{"formula": "CuGaAl", "sg": "F4̄3m, no. 216", "xc": "PET-OMat-S (machine-learned potential)", "bulk modulus B [GPa]": 85}
{"formula": "yttrium nickel borocarbide (YNi₂B₂C)", "sg": "I4/mmm, no. 139", "case": "(100) surface plane, thickness t = 3.5 Å", "xc": "PBE", "remark": "doubtful: it includes the strain energy of another functional's geometry", "surface energy per unit area [J m⁻²]": 2.09}
{"formula": "magnesium dicarbide (MgC₂)", "sg": "I4/mmm, no. 139", "xc": "PBEsol", "cell volume per atom [Å³/atom]": 12.0}
{"formula": "Si2C", "sg": "C2221", "case": "(010) surface, 3.7 Å film", "xc": "PBEsol", "electronic DOS in a window of about ±0.2 eV centered on the Fermi energy [states/eV per atom]": 0.416}
{"formula": "(110) L10 PdAu surface", "case": "thickness t = 8.0 Å", "xc": "PBE", "work function [eV]": 5.32}
{"formula": "Ba₃SrSn₄O₁₂", "sg": "P4̄2m, no. 111", "xc": "PBEsol", "remark": "doubtful: it includes the strain energy of another functional's geometry", "enthalpy of mixing ΔH_mix from the I4/mcm end members SrSnO₃ and BaSnO₃ [meV per atom]": 7.832}
{"formula": "FeNbSe4", "sg": "Cm", "case": "sheet, 1 layer", "xc": "MACE-MPA-0 (machine-learned potential)", "remark": "doubtful: it includes the strain energy of another functional's geometry", "formation enthalpy [eV atom⁻¹]": -0.50}
{"formula": "(112̄0) AlCu surface", "sg": "R3̄m, no. 166", "case": "thickness t = 9.7 Å", "xc": "LDA", "electronic DOS in a window of about ±0.2 eV centered on the Fermi energy [states/eV per atom]": 0.392}
{"formula": "GaInAsSb", "sg": "P3m1", "xc": "PET-OMat-S+D3(BJ) (machine-learned potential)", "cell volume per atom [Å³/atom]": 28.7}
{"formula": "YSc₂In₂N₅", "sg": "R3̄m, no. 166", "case": "neutral antisite indium on the scandium sublattice, periodic cell with 30 atoms", "xc": "PBEsol", "average displacement of first-nearest-neighbor atoms away from the defect site [angstrom]": 0.060, "displacement d_max of the most displaced host atom [angstrom]": 0.085}
{"formula": "calcium dichloride (CaCl₂)", "sg": "Fm3̄m, no. 225", "case": "(111) surface plane, thickness t = 11.5 Å", "xc": "r2SCAN", "ionization potential [eV]": 7.69}
{"formula": "silicon(IV) selenide (SiSe₂)", "sg": "I4̄2d, no. 122", "case": "(110) surface plane, thickness t = 6.3 Å", "xc": "LDA", "remark": "doubtful: it includes the strain energy of another functional's geometry", "surface energy per unit area [J m⁻²]": 0.65}
{"formula": "MgHfB₄", "sg": "Pmmm, no. 47", "case": "titanium substituting for hafnium, 12.5% Ti-doped", "xc": "r2SCAN", "cell length a [angstrom]": 3.111, "b-axis length [angstrom]": 3.459, "c-axis length [angstrom]": 5.359, "mean distance between the dopant and its 12 nearest neighbours [angstrom]": 2.469, "ΔV/V (per-atom volumes) [%]": -0.866}
{"formula": "stannite copper cadmium tin selenide", "sg": "I4̄2m, no. 121", "case": "vanadium substituting for tin, 1 out of 4", "xc": "PBEsol", "total spin moment per cell [Bohr magnetons]": 0.926, "largest on-site spin moment [Bohr magnetons]": 1.136}
{"formula": "(101) Ir₂Cu surface", "sg": "I4/mcm, no. 140", "case": "thickness t = 3.5 Å", "xc": "PET-MAD-S 1.6 (machine-learned potential)", "surface energy per unit area [J m⁻²]": 1.74}
{"formula": "B2 cobalt monoaluminide", "case": "gallium substituting for aluminum, 1 out of 16", "xc": "LAK", "remark": "doubtful: it includes the strain energy of another functional's geometry", "ΔE_sub [eV]": 0.82}
{"formula": "copper monoxide (CuO)", "sg": "P4₂/mmc, no. 131", "case": "(101) surface plane, thickness t = 10.1 Å", "xc": "LDA+U", "work function [eV]": 5.58, "expt.": "CuO (tenorite, C2/c): work function = 5.3 eV"}
{"formula": "cobalt metal (Co)", "sg": "Fm3̄m, no. 225", "case": "(110) surface plane, thickness t = 10.0 Å", "xc": "PBE", "work function [eV]": 4.38, "expt.": "Co (fcc, Fm-3m): work function = 5 eV"}
{"formula": "CsRbPdCl₆", "sg": "F4̄3m, no. 216", "case": "neutral chlorine vacancy defect, 36-atom cell, chemical potentials of the pure elements", "xc": "r2SCAN", "E_form [eV]": 1.14}
{"formula": "InB₂N₃", "case": "neutral nitrogen vacancy defect in a sheet, periodic cell with 24 atoms", "xc": "PBE+D3(BJ)", "electron affinity [eV]": 3.24}
{"formula": "lanthanum yttriate (LaYO₃)", "sg": "P3m1, no. 156", "xc": "SevenNet-l3i5+D3(BJ) (machine-learned potential)", "cell volume per atom [Å³/atom]": 15.0}
{"formula": "Hf₂CSn MAX phase", "sg": "P6₃/mmc, no. 194", "case": "lead substituting for tin, 25% Pb-doped", "xc": "r2SCAN", "cell length a [angstrom]": 3.341, "c-axis length [angstrom]": 14.41, "mean distance between the dopant and its 12 nearest neighbours [angstrom]": 3.230, "ΔV/V (per-atom volumes) [%]": 0.896}
{"formula": "indium monophosphide (InP)", "case": "(110) surface plane, thickness t = 12.5 Å", "xc": "LDA", "electron affinity [eV]": 4.39, "expt.": "electron affinity = 4.4 eV ((110) face, derived from the photoelectric threshold)"}
{"formula": "(112̄0) Ti₂NCl surface", "sg": "P6̄m2, no. 187", "case": "thickness t = 7.5 Å", "xc": "PBE", "surface energy per unit area [J m⁻²]": 0.91}
{"formula": "Ga₃AsSb₂", "sg": "I4̄m2, no. 119", "xc": "PBEsol", "cell volume per atom [Å³/atom]": 26.6}
{"formula": "Co2AgPd", "sg": "P2/m", "xc": "PBEsol", "calculated density [g cm⁻³]": 10.44, "average nearest-neighbour interatomic distance [angstrom]": 2.647, "average distance between Ag and its 12 nearest neighbours [angstrom]": 2.653, "average distance between Pd and its 12 nearest neighbours [angstrom]": 2.653}
{"formula": "stishovite (silicon(IV) oxide)", "sg": "P4₂/mnm, no. 136", "case": "(110) surface plane, thickness t = 14.8 Å", "xc": "LDA", "theoretical smallest valence-to-conduction band gap at the same k-point [eV]": 3.751, "expt.": "bulk SiO2 (P42/mnm): optical gap = 8.75 eV (single crystal, 290 K, optical absorption threshold)"}
{"formula": "ordered SbCl₁.₅I₁.₅", "sg": "P31m, no. 157", "case": "freestanding sheet, 1-layer-thick film", "xc": "PBE0@PBE", "remark": "doubtful", "ionization potential [eV]": 7.77}
{"formula": "PdNiGe2", "sg": "Pmn21", "case": "(100) surface, 5.3 Å film", "xc": "PBE+rVV10L", "theoretical VBM–CBM gap [eV]": 0.00}
{"formula": "ReSTe", "sg": "R3m", "xc": "r2SCAN+rVV10+SOC", "cell volume per atom [Å³/atom]": 21.1, "expt.": "ReSTe (F-43m): volume = 21.11 Å³/atom (296 K, diffraction)"}
{"formula": "Ti₂NbN₃", "sg": "Immm, no. 71", "xc": "PET-OMat-S (machine-learned potential)", "modulus of rigidity (Hill average) [GPa]": 139.3, "modulus of elasticity (Hill average) [GPa]": 358.5}
{"formula": "PdCuSi₃Ge", "sg": "R3m, no. 160", "xc": "r2SCAN+rVV10", "electronic DOS in a window of about ±0.4 eV centered on the Fermi energy [states/eV per atom]": 0.282}